* CCo4Fe4 in I4/mmm, #139, transition: Curie: PBE linear response Weiss constant θ from linear-response Jij 1549 K, magnon bandwidth from linear-response theory 945 meV
* F6RhSr in R-3m, #166: r²SCAN F2 release energy 3.25 eV per molecule, relative mass loss Δm/m0 for the first F2 release step 6.2 %
* SSeU in Immm, #71: r²SCAN max. atomic moment 2.32 Bohr magnetons, net magnetization 0.43 T, unsigned degree of spin polarisation at EF 89 %, energy of the lowest non-ferromagnetic order relative to the ferromagnetic state 7.9 meV per magnetic atom; vs experiment: SSeU (Pnma): saturation moment per atom = 0.5 μB (magnetisation)
* Li2S3U in C2/m, #12: HSE (remark: the magnetic order is undecided) max. atomic moment 1.88 Bohr magnetons, net magnetization 0.19 T, energy of the lowest non-ferromagnetic order relative to the ferromagnetic state 0.0 meV per magnetic atom
* CaFe2P2 in I4/mmm, #139: GGA-PBEsol computed band-gap energy 0.00 eV
* NaO4Re in I4_1/amd, #141: HSE computed band-gap energy 5.56 eV
* BFeNi in Ima2, #46: r²SCAN V/N 8.9 Å³/atom
* AlLiTe4Zn2 in I-42m, #121: r2SCAN+rVV10 formation energy from the elements -0.67 eV per atom
* NaRh2GaP in I4mm: r2SCAN+rVV10 formation energy from the elements -0.69 eV per atom
* KSbO2 in C2/c: DD-r2SCANH with spin-orbit coupling computed band-gap energy 3.89 eV
* O3SrV in I4/mcm, #140: r2SCAN+U net magnetization 0.00 μ_B/atom
* KCuMnS2 in P42/mmc: r²SCAN V/N 20.4 Å³/atom